HSE06 gives thenardite-type Cd2SiO4 a lattice constant a of 6.048 angstrom, a cell parameter along the b axis of 9.883 angstrom, a cell parameter along the c axis of 11.81 angstrom, a density of 5.965 g/cm^3, an average nearest-neighbor distance of 1.796 angstrom and a min. internuclear distance of 1.638 angstrom. In the lab, it shows a = 6.011 Å (single crystal, single-crystal X-ray diffraction, on the paper's own axes).

vdW-DF-cx gives the monoclinic SrRuPb2O6(001) surface in P2_1/c (film thickness 8.3 Å) a magnetization M of 0.05 μB/atom.

LDA predicts that the point defect V_Cl^0 in cubic MgInCl3 in Pm-3m (relative to the pure elements, supercell of 40 atoms) (remark: doubtful: it includes the strain energy of another functional's geometry) has a formation enthalpy of 4.34 eV.

HSE06 gives the point defect Cd_In in tetragonal BaAu2InBi in I-4m2 (sublattice concentration 1/5) a substitutional energy of 0.12 eV.

HSE12s gives a (100)-oriented film of ZrAu2 (approximately 7 Å thick, with Ag on the outermost Au sites) a theoretical VBM–CBM gap of 0.00 eV.

r²SCAN predicts that the (11-20) surface of PtAu3 in R-3m (7.1 Å film) (remark: doubtful) has a D(E) averaged from about 0.2 eV below to about 0.2 eV above E_F of 0.460 states/eV per atom.

HISS predicts that the orthorhombic Ag3PTe4(110) surface in Pmn2_1 (film thickness 11.3 Å) has a theoretical VBM–CBM gap of 1.68 eV.

r²SCAN gives a (100) film of MgY4In3 (about 10 Å thick ({110} on the underlying cubic axes), with Pb for the outermost In) a theoretical VBM–CBM gap of 0.00 eV.